First-principles data

* CuGaAl in I4mm: TPSS average volume per atom 14.5 Å³/atom
* As2O2Se in I4/mmm: LDA min. optical phonon freq. at Γ (imag. as negative) -192.9 cm-1
* NbPS in Immm: r2SCAN (remark: without LO-TO splitting) maximum zone-center phonon frequency (no LO-TO splitting) 415 cm-1
* CdSn₂As₂ in R3̄m: HSE06 calculated bandgap energy 0.00 eV
* rock-salt HfN: PBEsol electron-phonon interaction constant lambda 0.713, average distance an electron travels between collisions at 300 K 6.060 nm
* HgSb₂F₈ in C2/m: HSE06 calculated bandgap energy 4.06 eV
* InGa2B2Bi5 in R3m: PBEsol DOS near E_F (about ±0.2 eV) 0.191 states/eV per atom, G_VRH 20.88 GPa, isotropic Young's modulus in the Voigt–Reuss–Hill (VRH) scheme 54.84 GPa, second-order elastic constant C11 73.55 GPa, second-order elastic constant C12 34.38 GPa, second-order elastic constant C13 32.58 GPa
* As₂Se₃ in P3̄m1, biaxial ε_∥ = +0.8%, (0001) plane: rVV10 average volume per atom 24.9 Å³/atom [experimental value: unstrained As2Se3 (P21/c): volume 25.62 Å³/atom (diffraction)]
* A15 V₃Au: SG4 formation energy -0.09 eV per atom
* MgZn₇S₆Se₂ in P3m1: PBEsol formation energy -0.85 eV per atom
* CsRb2Ir3S6 in Cm, +2% biaxial strain in the (001) plane: PBEsol min. optical phonon freq. at Γ (imag. as negative) 71.95 cm-1
* Zr2TeS in Pmc21: OFR2 DOS near E_F (about ±0.4 eV) 0.447 states/eV per atom
* Au₅Ni in P4/mmm: PET-OMat-S (machine-learned potential) B_0 142 GPa
* CaBi in P6₃/mmc, (0001)-plane biaxial strain: +1.6%, cell clamped out of plane: PET-OMat-S (machine-learned potential) ΔE vs. the undeformed cell 4.707 meV/atom, mean biaxial stress (tension positive) 1.268 GPa
* Zr₄Fe₂Pt₂Bi₃Sb in C2: M05-2X calculated bandgap energy 3.50 eV
* Li2Ga2S3Se in C2, +6.75% shear strain between [001] and [010]: r2SCAN (remark: without LO-TO splitting) maximum zone-center phonon frequency (no LO-TO splitting) 378 cm-1